Computed values

- C (space group Fd-3m), -1% biaxial strain in the (001) plane: DFT-r2SCAN effective mass of electrons 0.37 m_e [expt.: unstrained C (diamond, Fd-3m): electron mass = 0.386 m_e (single crystal, conductivity, time-resolved cyclotron resonance)]
- cubic silver(I) oxide: WC atomic volume 17.4 Å3/atom [expt.: volume = 17.98 Å³/atom (diffraction)]
- CdO6Sn2Zn (space group #146), -2.25% biaxial strain in the (10-10) plane, other dimensions held: DFT-PBE effective mass of electrons 0.19 m_e
- zinc-blende ZnS (space group F-43m): vdW-DF-cx relative energy E_rel (reference: R3m structure) 0.21 meV atom⁻¹
- Rb2CdHfSe4 (space group P-6m2): DFT-PBE atomic volume 36.0 Å3/atom
- PZT 50/50 (space group #123): DFT-PBEsol (remark: doubtful) effective mass of electrons 0.75 m_e
- W3Ta3PtAg (space group Pmmm), -1.5% biaxial strain in the (001) plane: vdW-DF density of states within about 0.2 eV of the Fermi energy 0.839 states/eV per atom
- S3SeSnV (space group #11), +0.75% uniaxial strain along [001]: PBE+D3(BJ) magnetic moment 0.14 μB/atom
- InAlSe3 (space group R32): MACE-MPA-0+D3(BJ) (machine-learned potential) c44 16.57 GPa, Hill-averaged Poisson ratio 0.368, polycrystalline longitudinal sound velocity 4.202 km s⁻¹, speed of sound (shear waves, polycrystal) 1.922 km s⁻¹, Debye temperature derived from elastic moduli 227.6 K
- D022 TaPd3 (space group I4/mmm): DFT-PBE density of states within about 0.4 eV of the Fermi energy 0.409 states/eV per atom
- C4SiTa3 (space group #215), +2% uniaxial strain along [001]: DFT-r2SCAN mass density 9.696 g/cc, mean nearest-neighbour distance 1.989 angstrom, minimum first-shell coordination distance d_min of Ta 2.093 angstrom, largest Ta–ligand distance in the first coordination shell 2.095 angstrom, strain averaged over the two transverse directions -0.713 %
- Bi2GeSb2Te7 (space group #164): DFT (LDA) (remark: doubtful: it includes the strain energy of another functional's geometry) ΔE_f -0.13 eV/atom
- InGaAl2O6 (space group Cm): DFT-PBE cell parameter a 12.49 angstrom, lattice parameter b 3.084 angstrom, c-axis lattice parameter 5.959 angstrom, mass density 4.975 g/cc, mean nearest-neighbour distance 1.873 angstrom, lattice parameter β (conventional cell) 103.5 degrees
- NbO8Ti3 (space group #10), -0.5% biaxial strain in the (010) plane: DFT-PBEsol cell parameter a 4.634 angstrom, lattice parameter b 2.965 angstrom, c-axis lattice parameter 9.275 angstrom, mass density 4.750 g/cc, mean nearest-neighbour distance 1.961 angstrom, minimum first-shell coordination distance d_min of Ti 1.931 angstrom
- CrInO3 (space group #33), +2.4% biaxial strain in the (100) plane: DFT-PBE magnetic moment 0.60 μB/atom
- Co4Ni4Si3Ge (space group Pm), -2% uniaxial strain along [010]: DFT-PBE cell parameter a 5.055 angstrom, lattice parameter b 3.657 angstrom, c-axis lattice parameter 7.157 angstrom, mass density 7.875 g/cc, mean nearest-neighbour distance 2.307 angstrom, minimum first-shell coordination distance d_min of Si 2.257 angstrom
- MgZnO2 (space group R-3m): DFT-PBEsol static ε_r 16.2
- CMoSiZr (space group #160): DFT (LDA) density of states within about 0.2 eV of the Fermi energy 0.367 states/eV per atom, mean magnitude of the group velocity on the Fermi surface 2.877 10⁵ m/s
- Sn2SSe, sheet, on the lattice of Ge2SSe: DFT-PBE electron affinity (EA) 3.14 eV
- MgCdZnSe3 (space group P3m1): DFT-PBEsol mass density 4.750 g/cc, mean nearest-neighbour distance 2.520 angstrom, cell parameter a 4.156 angstrom, c-axis lattice parameter 10.26 angstrom, mean bond length between the Se site and its 4 nearest neighbours 2.554 angstrom
- Ba2O6SnTi (space group #123), +2.4% biaxial strain in the (001) plane: DFT-PBEsol cell parameter a 4.157 angstrom, c-axis lattice parameter 7.969 angstrom, mass density 6.478 g/cc, mean nearest-neighbour distance 2.182 angstrom, minimum first-shell coordination distance d_min of O 1.922 angstrom, largest O–ligand distance in the first coordination shell 2.079 angstrom
- Ca2CrMoO8 (space group #119): MS2 (remark: doubtful: it includes the strain energy of another functional's geometry) ΔE_f -2.43 eV/atom
- BaSrMoWO8 (space group I-4): PET-OMAD-S (machine-learned potential) Voigt–Reuss–Hill shear modulus 27.44 GPa, Young's modulus E in the Hill approximation 72.03 GPa, c11 103.6 GPa, c12 56.69 GPa, c13 43.36 GPa, c33 88.02 GPa
- Sb2Se2Te, atomically thin sheet, -1.5% biaxial strain in its plane: LAK (remark: doubtful) E_vac − E_VBM 5.60 eV
- MoSi4Zr (space group #3), -0.8% biaxial strain in the (010) plane: MACE-MPA-0 (machine-learned potential) atomic volume 14.8 Å3/atom
- B2 GaIr: WC (remark: without LO-TO splitting) highest optical phonon frequency at Γ 178 cm⁻¹
- Bi2Br2HfZr, atomically thin sheet: MS2 workfunction 4.35 eV
- In2PSb (space group P-4m2): vdW-DF-cx c44 28.98 GPa, Hill-averaged Poisson ratio 0.300, theoretical Vickers hardness (H_v, empirical model) 3.493 GPa, polycrystalline longitudinal sound velocity 3.957 km s⁻¹, speed of sound (shear waves, polycrystal) 2.114 km s⁻¹, Debye temperature derived from elastic moduli 224.6 K
- BiSbTe3 (space group #26), +1.6% biaxial strain in the (001) plane: HSE06@PBE computed direct gap E_g,dir 0.754 eV
- HfVSiGeTe8, sheet: DFT-PBEsol (remark: doubtful) E_vac − E_VBM 4.37 eV
- alpha-Si3N4 (space group P31c): LAK computed bandgap 5.71 eV [expt.: optical gap = 5.6 eV (powder, diffuse reflectance edge)]
- CNNb2Ti4 (space group #164): DFT-PBE density of states within about 0.2 eV of the Fermi energy 0.997 states/eV per atom